Na10Cu5Ti4GeO20 (space group C2/m) was studied in r²SCAN+U, where its compression modulus equals 114 GPa.

Within HSE06+D3, AgSi2As3 (space group Cmc2_1) is found to have an ε(0) of 13.3.

Within G₀W₀@r²SCAN, sodium selenate (Na2SeO4) (space group Fddd) (gap: G0W0) is found to have a calculated minimum direct G0W0 band gap without excitonic effects of 7.57 eV.

CaCu2Ga (space group P6_3/mmc) was studied in DFT (r2SCAN), where its cell volume per atom equals 18.8 Å3/atom.

Be7C2N2 (space group Fd-3m) was studied in hybrid DFT (HSE06), where its calculated bandgap energy equals 2.32 eV.

Within DFT (r2SCAN), Sr4IrO6 (13-41) (space group R-3c) (remark: may be polar) is found to have an E_surf of 1.14 J m⁻².

Within DFT (r2SCAN), Hf3BeB5 (space group P-62m) is found to have a shear modulus μ of 234 GPa and a Young's modulus of 525 GPa.

Within DFT (r2SCAN), Sr2LaAlGe2O9 (space group C2/c) is found to have a magnetic moment per atom of 0.00 μ_B/atom.

Ni2Rh2Pt (space group I4/mmm) was studied in DFT (r2SCAN), where its max. atomic moment equals 0.94 μ_B, its Js equals 0.00 T, its absolute value of the spin polarization at EF equals 0.00 % and its energy of the lowest non-ferromagnetic order relative to the ferromagnetic state equals -4.5 meV per magnetic atom.

Within hybrid DFT (HSE06), Pb4Lu2O7 (space group Iba2) is found to have a calculated smallest direct band-gap energy Eg,dir of 3.39 eV and a calculated band gap with SOC of 3.29 eV.

ZnCo2O4 (space group Fd-3m) (temperature: 300) was studied in r²SCAN+U, where its r2SCAN+U Boltzmann-transport lattice thermal conductivity κl along the highest-κ direction at 300 K equals 61.52 W/(m K), its r2SCAN+U BTE mean phonon thermal conductivity at 300 K neglecting phonon-isotope scattering equals 64.19 W/(m K), its four-phonon scattering fraction for heat-carrying modes at 300 K from the Boltzmann transport equation with r2SCAN+U equals 3.8 %, its phonon mean free path at 50% cumulative lattice thermal conductivity at 300 K (BTE, r2SCAN+U) equals 246.8 nm, its a-axis lattice thermal conductivity κ_lat at 300 K (r2SCAN+U, phonon BTE) equals 61.52 W/(m K) and its b-axis κL at 300 K from the phonon BTE with r2SCAN+U equals 61.52 W/(m K).

La2Ti4O11 (space group P6_3) was studied in hybrid DFT (HSE06), where its calculated smallest direct band-gap energy Eg,dir equals 4.37 eV and its calculated band gap with SOC equals 4.37 eV.

Mg3GaAlTe4 (space group I-4m2) was studied in r²SCAN+rVV10, where its calculated density equals 3.95 g/cm3, its E_compound − E_competing phases equals 60 meV/atom and its cohesive energy Ec equals 3.20 eV atom⁻¹.

Ta5Au (space group P4/mmm) was studied in DFT (r2SCAN), where its magnetic moment per atom equals 0.00 μ_B/atom.

V3OsN (space group Pm-3m) was studied in DFT (r2SCAN), where its max. atomic moment equals 0.52 μ_B, its Js equals 0.00 T, its absolute value of the spin polarization at EF equals 0.00 % and its energy of the lowest non-ferromagnetic order relative to the ferromagnetic state equals -8 meV per magnetic atom.

CsPbO2 (space group C2) was studied in HSE06 with spin-orbit coupling, where its calculated bandgap energy equals 2.55 eV.

Within DFT (r2SCAN), MgHg6 (space group R-3) is found to have a magnetic moment per atom of 0.00 μ_B/atom.

Within Boltzmann equation in r²SCAN, ScGa3O5 (space group C2/m) (temperature: 300) is found to have a Tr(κL)/3 at 300 K from DFT (r2SCAN) and the Boltzmann transport equation of 16.41 W/(m K), a κ_lat along the lowest-conductivity axis (T = 300 K, r²SCAN) of 7.48 W/(m K), a κL,max/κL,min (r2SCAN, 300 K) of 4.1, a mean relative phonon linewidth at 300 K (r2SCAN) of 1.0 % and a wave-like tunneling fraction of the lattice thermal conductivity at 300 K from the Boltzmann transport equation with r2SCAN of 1.72 %.

Within r²SCAN+rVV10, BONH2 (01-1) (space group P-1) is found to have an E_surf of 0.20 J m⁻².

Within DFT (r2SCAN), Cu2GeO3 (space group P-1) is found to have a cell volume per atom of 12.1 Å3/atom.

Within DFT (r2SCAN), lithium vanadium disulfide (LiVS2) (space group P6_3/mmc) is found to have a cell volume per atom of 14.9 Å3/atom. In experiments on LiVS2 (P-3m1), the volume is 15.19 Å³/atom (diffraction).

Within DFT (r2SCAN), ZrAlAs (space group P4/nmm) is found to have a calculated bandgap energy of 0.00 eV.

Within DFT (r2SCAN), ScVN2 (space group P6_3/mmc) is found to have a cell volume per atom of 9.7 Å3/atom.

Within DFT (r2SCAN), the (21-32) surface of BaAg4Zn (space group P-6m2) is found to have an E_surf of 0.75 J m⁻².